First-principles data

formula, symmetry, system, experiment, theory, remark, result
HfSnO₄, R3̄m, at 5 GPa, -, GGA-PBEsol, -, static dielectric constant 23.4
In₂AsSb, P4̄m2, -, -, GGA-PBE, -, mean atomic volume 33.0 Å^3/atom
Li₄PCl, R3̄m, -, -, r2SCAN0, -, computed energy gap 2.39 eV
B2 RuV, Pm-3m, -, volume 13.37 Å³/atom (diffraction), DFT-LDA, -, mean atomic volume 12.8 Å^3/atom
HfZrS₂Se₂, P3̄m1, +2% uniaxial strain along [1-100], -, MACE-MPA-0+D3(BJ) (machine-learned potential), without LO-TO splitting, maximum zone-center phonon frequency (no LO-TO splitting) 308 cm-1
MnBi₂Se₂Te₂, R3m, -1% biaxial strain in the (0001) plane, -, PBE+D3(BJ), -, a 4.120 Å; unit-cell edge length c 39.40 Å; volumetric mass density 7.620 g/cm³; mean nearest-neighbour distance 2.858 Å; minimum first-shell distance around Bi 2.861 Å; distance from bismuth to the furthest atom in its first coordination sphere 3.213 Å
MgFeF4, Cmmm, -1.5% uniaxial strain along [001], -, GGA-PBEsol, -, mean atomic volume 11.5 Å^3/atom
NaCrSe₂, R3̄m, -, "ordered moment 2.36 μB (for Cr, powder neutron diffraction)", WC, -, highest spin magnetic moment among all atomic sites 2.862 μ_B
Cs₄Au₆S₅, P31m, "+4.5% biaxial strain in the (0001) plane, other dimensions held", -, GGA-PBEsol, -, directional harmonic mean hole mass ⟨1/m_h*⟩⁻¹ 2.729 m_0; E(ε) − E(0) 9.622 meV atom⁻¹; average in-plane stress (tensile positive) 0.968 GPa
altaite (lead(II) telluride), -, -, "highest zone-centre phonon 31.7 cm⁻¹ (a transverse optical mode, at 300 K)", DFT-LDA, without LO-TO splitting, maximum zone-center phonon frequency (no LO-TO splitting) 47 cm-1
V2O5, -, "sheet, +3% uniaxial strain along a shortest lattice vector, other dimensions held", -, HSE, -, ionisation energy 9.79 eV
tantalum(V) oxide (Ta₂O₅), Cmmm, -0.5% biaxial strain in the (100) plane, unstrained Ta2O5 (Pmmm): volume 12.73 Å³/atom (diffraction), r²SCAN, -, mean atomic volume 13.8 Å^3/atom
spinel CdY₂S₄, Fd3̄m, -, "density 3.94 g/cm³ (spinel, X-ray density), a = 11.196 Å (spinel)", GGA-PBEsol, -, volumetric mass density 4.026 g/cm³; mean nearest-neighbour distance 2.590 Å; a 11.14 Å; mean Y-site bond distance (CN = 6) 2.710 Å
SrTl₂, P6₃/mmc, on the lattice of BaTl2, -, GGA-PBE, -, D(E) averaged from about 0.2 eV below to about 0.2 eV above E_F 0.338 states/eV per atom
Al2B3N4P, Imm2, +1.12% shear strain between [001] and [100], -, GGA-PBE, doubtful, "orientationally averaged electronic relative permittivity ε_r,∞ 6.229; n_avg (long-wavelength limit, mean over directions) 2.496"
RbGaO2, Fd-3m, at 5 GPa, -, r²SCAN, -, computed energy gap 3.63 eV